{"formula": "MgRh2Ga4", "sg": "P42/mnm", "case": "neutral Mg-on-Rh antisite, 28-atom cell", "xc": "MVS", "DOS within ~0.4 eV of EF [states/eV per atom]": 0.327}
{"formula": "Hf3TiSSe7", "sg": "P3m1", "case": "neutral Ti-on-Hf antisite (site 2 of 3), 36-atom cell", "xc": "rVV10", "remark": "doubtful: the average over energy may be far from the value at the Fermi level itself, and can even change the other way", "DOS within ~0.4 eV of EF [states/eV per atom]": 0.245}
{"formula": "W2AlGe3", "sg": "No. 38", "xc": "hybrid DFT (HSE06)", "calculated band gap Eg [eV]": 0.0}
{"formula": "ordered RuCl2.5I0.5", "sg": "No. 38", "case": "neutral Cl vacancy defect (VCl) (site 3 of 3), 32-atom host supercell", "xc": "DFT-LDA", "DOS within ~0.4 eV of EF [states/eV per atom]": 0.778}
{"formula": "IrMnO4", "sg": "No. 109", "case": "neutral native O interstitial (O_i), 24-atom supercell, referenced to the pure elements", "xc": "r2SCAN+rVV10", "defect formation energy [eV]": 3.0}
{"formula": "CdCl2-type CoCl2", "sg": "R-3m", "case": "sheet, 3 layers", "xc": "DFT-LDA", "cleaving energy [J/m^2]": 0.1}
{"formula": "MgPSe3", "case": "two-dimensional crystal", "xc": "SCAN+rVV10", "EA [eV]": 3.7}
{"formula": "Na2AuCoO4", "sg": "Amm2", "case": "(010) surface, 3.6 Å film", "xc": "DFT (PBEsol)", "remark": "not the ground state", "surface energy [J/m^2]": 0.2}
{"formula": "La2Pt3NiIn2", "sg": "No. 156", "case": "(11-20) facet, 9.1 Å thick film", "xc": "optB88-vdW", "DOS within ~0.2 eV of EF [states/eV per atom]": 0.518}
{"formula": "Ba2CuN2", "sg": "No. 139", "case": "(1 0 0) facet, 8.0 Å thick film", "xc": "DFT-LDA", "DOS within ~0.2 eV of EF [states/eV per atom]": 0.790}
{"formula": "Ir8Al7Co", "sg": "No. 139", "case": "close dopant pair", "xc": "DFT (r2SCAN)", "DOS within ~0.4 eV of EF [states/eV per atom]": 0.161, "spin polarization near EF [%]": -3.61, "total magnetization of the cell [μ_B]": 5.269, "highest spin moment of any atom [μ_B]": 2.115}
{"formula": "ZrPd12Bi3", "sg": "No. 123", "case": "neutral Pd vacancy defect (VPd) (site 3 of 5), 32-atom host supercell", "xc": "hybrid DFT (HSE06)", "remark": "doubtful: the average over energy may be far from the value at the Fermi level itself, and can even change the other way", "DOS within ~0.4 eV of EF [states/eV per atom]": 0.415}
{"formula": "LiAg3Cl4", "sg": "No. 121", "xc": "DFT (PBEsol)", "bulk modulus B0 [GPa]": 33}
{"formula": "Rh3S8", "sg": "No. 148", "case": "Se substitutional on S (SeS) (4-fold site), site fraction 1/24", "xc": "optB88-vdW", "DOS within ~0.4 eV of EF [states/eV per atom]": 0.343}
{"formula": "Au3In5Sb", "sg": "No. 44", "case": "(0 1 0) facet, 7.0 Å thick film", "xc": "DFT (r2SCAN)", "mean nearest-neighbor separation [Å]": 2.841, "extent of the slab's atomic coordinates along the surface normal [Å]": 5.221, "shortest interatomic distance [Å]": 2.790}
{"formula": "Ag3SbSe3", "sg": "R-3", "case": "As substituting for Sb, 1 in 4", "xc": "r2SCAN+rVV10+SOC", "remark": "doubtful: it includes the strain energy of another functional's geometry", "energy of substitution [eV]": 0.8}
{"formula": "Nb3N", "sg": "No. 62", "case": "(0 0 1) facet, 8.1 Å thick film", "xc": "vdW-DF-cx", "workfunction [eV]": 3.7}
{"formula": "BaLa2Pt", "sg": "No. 166", "case": "(11-20) facet, 4.2 Å thick film", "xc": "DFT (r2SCAN)", "surface energy [J/m^2]": 0.7}
{"formula": "Ru2NiCu", "sg": "No. 123", "case": "(1 1 0) facet, 5.4 Å thick film", "xc": "r2SCAN+rVV10", "surface energy [J/m^2]": 3.0}
{"formula": "ordered CsMg0.5Cd0.5Sb0.75As0.25", "sg": "No. 42", "xc": "DFT (r2SCAN)", "polycrystalline transverse sound velocity [km/s]": 1.573, "θD from elastic constants [K]": 158.0}
{"formula": "NbSe2", "sg": "No. 194", "case": "Sb substitutional on Se (SbSe) (site 2 of 2), site fraction 1/32", "xc": "PET-MAD-S 1.6 (machine-learned potential)", "remark": "doubtful: it includes the strain energy of another functional's geometry", "energy of substitution [eV]": 1.9}
{"formula": "Ta3V2C5", "sg": "C2/m", "case": "P substituting for C (next to 3 Ta and 3 V), 1 in 15", "xc": "hybrid DFT (HSE06)", "energy of substitution [eV]": 0.8}
{"formula": "AgZnInTe3", "sg": "Cm", "case": "(010) surface, 6.7 Å film", "xc": "DFT (r2SCAN)", "valence band maximum below the vacuum level [eV]": 5.3}
{"formula": "NiCu2Al", "sg": "No. 160", "xc": "DFT (PBEsol)", "formation energy from the elements [eV atom⁻¹]": -0.1}
{"formula": "ordered In0.75Ga0.25P", "sg": "No. 160", "case": "Tl substitutional on In (TlIn) (site 2 of 6), site fraction 1/18", "experiment": "In0.75Ga0.25P (P63mc): band gap = 1.6 eV (nanostructure, 10 K, photoluminescence assigned to band-to-band emission)", "xc": "DFT (PBEsol)", "calculated largest Eg near the Fermi energy [eV]": 0.406, "calculated gap between the highest occupied and lowest unoccupied levels [eV]": 0.406}
{"formula": "Rb2ZnAsH", "sg": "No. 11", "xc": "PET-OMat-S (machine-learned potential)", "volume per atom [Å³ per atom]": 30}
{"formula": "Mg3HfAu4", "sg": "No. 123", "case": "(1 1 0) facet, 11.4 Å thick film", "xc": "hybrid DFT (HSE06)", "DOS within ~0.2 eV of EF [states/eV per atom]": 0.386}
{"formula": "ordered Cs1.5Rb0.5CdPb", "sg": "No. 6", "xc": "PET-OMat-S (machine-learned potential)", "Hill shear modulus [GPa]": 4.76, "Young's modulus (Voigt–Reuss–Hill average) [GPa]": 12.06, "highest phonon frequency at q = 0 for the cell used in the calculation [cm-1]": 145.3, "alloy formation enthalpy from the Cmcm parent compounds Cs2CdPb and Rb2CdPb [meV per atom]": 2.004, "Poisson's ratio (Voigt–Reuss–Hill average)": 0.267, "longitudinal sound velocity vl (polycrystalline) [km/s]": 1.779}
{"formula": "MgMoF6", "sg": "No. 12", "case": "S substitutional on F (SF) (site 1 of 2), site fraction 1/24", "xc": "vdW-DF-C09", "total magnetization of the cell [μ_B]": 7, "highest spin moment of any atom [μ_B]": 1.594}
{"formula": "Fe3Ni20B6", "sg": "No. 225", "case": "neutral O interstitial (O_i), 29-atom host supercell", "xc": "PBEsol+DMFT", "long-time d-shell moment in the paramagnet (maximum over sites) [μ_B]": 2.600, "maximum instantaneous local moment of a d shell [μ_B]": 2.818}
{"formula": "Zr2Co2Al", "sg": "No. 71", "xc": "DFT (PBEsol)", "θD from elastic constants [K]": 353.3}
{"formula": "ScVSb", "sg": "No. 62", "case": "(1 0 0) facet, 10.7 Å thick film", "xc": "DFT (r2SCAN)", "remark": "doubtful", "magnetic moment per atom [Bohr magnetons per atom]": 0.5}